{"compound": "RuPdP", "space_group": "#129", "system": "with the lattice vectors of CoPdP", "method": "DFT (PBEsol)", "resistivity times mean free path, ρλ (along c) [10⁻¹⁶ Ω m²]": 14.70}
{"compound": "Rb₂PdAsP", "space_group": "#11", "system": "(001) in-plane biaxial strain of +1.2%", "method": "DFT (PBEsol)", "remark": "doubtful", "mean electronic relative permittivity": 7.479, "long-wavelength refractive index (mean over directions)": 2.735}
{"compound": "ordered Cd₀.₄Zn₀.₆O", "space_group": "#119", "experiment": "Cd0.4Zn0.6O (alloy, wurtzite, P63mc): optical gap 2.95 eV (direct, electrodeposited polycrystalline film, optical transmission)", "method": "HSE03", "computed smallest direct gap [eV]": 1.377}
{"compound": "Hf₂Au₃", "space_group": "#129", "method": "r2SCAN meta-GGA", "volume [Å³/atom]": 18.7}
{"compound": "K₃Au₃P₂", "space_group": "#166", "method": "r2SCAN+D4", "volume [Å³/atom]": 26.3}
{"compound": "ordered Rb₀.₅K₀.₅Sr₀.₇₅Ca₀.₂₅Sb", "space_group": "#42", "method": "SG4", "remark": "doubtful", "hole mass (harmonic mean over directions) [m_e]": 0.968}
{"compound": "Zn₄Mg₂Se₄TeS", "space_group": "#8", "method": "PET-MAD-S 1.6 (machine-learned potential)", "remark": "without LO-TO splitting", "top optical phonon [cm-1]": 338}
{"compound": "ScRhNiCd", "space_group": "#216", "method": "DFT (PBEsol)", "density of states within about 0.2 eV of the Fermi level [states/eV per atom]": 0.589, "mean Fermi velocity [10⁵ m/s]": 3.537}
{"compound": "WRu2Cu", "space_group": "Pmmm", "method": "HSE06 hybrid DFT", "remark": "without LO-TO splitting", "top optical phonon [cm-1]": 247}
{"compound": "RbLi₂AsBr₆", "space_group": "#148", "method": "PET-OMat-S (machine-learned potential)", "elastic constant C44 [GPa]": 3.62, "Poisson's ratio (Hill average)": 0.280, "longitudinal speed of sound in a polycrystal [km/s]": 2.478, "transverse speed of sound in a polycrystal [km/s]": 1.370, "elastic Debye temperature [K]": 140.8}
{"compound": "KZnCl3", "space_group": "Cmc21", "method": "rVV10", "lowest optical phonon at the zone centre (negative if imaginary) [cm⁻¹]": 22.00}
{"compound": "Mg2NbN3", "space_group": "Cmcm", "method": "PET-MAD-S 1.6 (machine-learned potential)", "volume [Å³/atom]": 12.3}
{"compound": "Al5PBi2Sb2", "space_group": "R3m", "system": "+1.6% biaxial strain in the (0001) plane", "method": "PET-OMat-S (machine-learned potential)", "remark": "without LO-TO splitting", "top optical phonon [cm-1]": 403}
{"compound": "L12 TiPt3", "space_group": "Pm-3m", "system": "-1% uniaxial strain along [111]", "method": "LAK", "density of states within about 0.2 eV of the Fermi level [states/eV per atom]": 0.342, "mean Fermi velocity [10⁵ m/s]": 2.792, "energy relative to the unstrained cell [meV/atom]": 1.582, "uniaxial stress, positive in tension [GPa]": -3.249}
{"compound": "TiSnO₄", "space_group": "#119", "method": "AM05", "energy of mixing from TiO2 and SnO2 in the I41/amd structure [meV/atom]": 51.71}
{"compound": "double antiperovskite Li₆OSI₂", "method": "HSE06 hybrid DFT", "density [g/cm³]": 3.369, "mean distance to the nearest neighbour [Å]": 2.242, "lattice constant a [Å]": 8.782, "mean distance from the Li site to its first shell of neighbours [Å]": 1.967}
{"compound": "TlTaF₆", "space_group": "#166", "method": "DFT (PBEsol)", "energy of formation [eV/atom]": -2.95}
{"compound": "TaCo₂B₂", "space_group": "#139", "system": "(110) in-plane biaxial strain of -2.25%", "method": "DFT (PBEsol)", "computed band gap [eV]": 0.00}
{"compound": "ZrCuGe", "space_group": "#129", "method": "SevenNet-l3i5 (machine-learned potential)", "volume [Å³/atom]": 16.6}
{"compound": "Na₂In₂OSe₃", "space_group": "#5", "method": "r2SCAN+D4", "remark": "without LO-TO splitting", "top optical phonon [cm-1]": 531}
{"compound": "stannite Cu₂HgGeS₄", "space_group": "#121", "experiment": "Cu2HgGeS4 (high-temperature orthorhombic, Pmn21): band gap 1.6 eV", "method": "r2SCAN meta-GGA", "computed band gap [eV]": 0.31}
{"compound": "wurtzite zinc telluride", "space_group": "#186", "experiment": "volume 27.59 Å³/atom (diffraction)", "method": "DFT (PBEsol)", "volume [Å³/atom]": 27.9}
{"compound": "CdZnGeSe₄", "space_group": "#82", "method": "optB88-vdW", "remark": "doubtful", "hole mass (harmonic mean over directions) [m_e]": 0.278}
{"compound": "B8 magnesium telluride", "experiment": "MgTe (β, wurtzite, P63mc): static permittivity 6.1", "method": "r2SCAN+D3(BJ)-ATM", "static permittivity": 17.4}
{"compound": "potassium hexafluorogermanate", "space_group": "#225", "method": "HSE06@PBE", "computed band gap [eV]": 8.72}
{"compound": "In₃Ga₃P₄Sb₂", "space_group": "#156", "system": "strained +4.5% in shear between [112̄0] and [11̄00]", "method": "DFT (PBEsol)", "remark": "without LO-TO splitting", "top optical phonon [cm-1]": 349}
{"compound": "SnPtS₂Se₂", "space_group": "#164", "system": "(0001) in-plane biaxial strain of -2%", "method": "r2SCAN+D3(BJ)", "lowest optical phonon at the zone centre (negative if imaginary) [cm⁻¹]": 23.32}
{"compound": "Na₄ZnAs₂", "space_group": "#166", "system": "(0001)-plane biaxial strain: -2.4%, cell clamped out of plane", "method": "DFT (PBEsol)", "energy relative to the unstrained cell [meV/atom]": 5.654, "mean in-plane stress, positive in tension [GPa]": -1.503}
{"compound": "orthorhombic nickel germanide", "system": "(001)-plane biaxial strain: -3%, cell clamped out of plane", "method": "DFT (PBEsol)", "density of states within about 0.2 eV of the Fermi level [states/eV per atom]": 0.299, "energy relative to the unstrained cell [meV/atom]": 29.75, "mean in-plane stress, positive in tension [GPa]": -13.11}
{"compound": "TaNbWSi₆", "space_group": "#42", "method": "HSE12s", "density of states within about 0.2 eV of the Fermi level [states/eV per atom]": 0.217}
{"compound": "ordered Ba₁.₅Sr₀.₅SnS₄", "space_group": "#5", "method": "WC", "remark": "doubtful: it includes the strain energy of another functional's geometry", "energy of mixing from Sr2SnS4 and Ba2SnS4 in the Ama2 structure [meV/atom]": -1.615}
{"compound": "NiCuTe", "space_group": "P4/nmm", "method": "MACE-MPA-0 (machine-learned potential)", "shear modulus (Hill average) [GPa]": 16.87, "Young's modulus (Hill average) [GPa]": 46.73, "elastic constant C11 [GPa]": 108.2, "elastic constant C12 [GPa]": 37.89, "elastic constant C13 [GPa]": 52.22, "elastic constant C33 [GPa]": 109.7}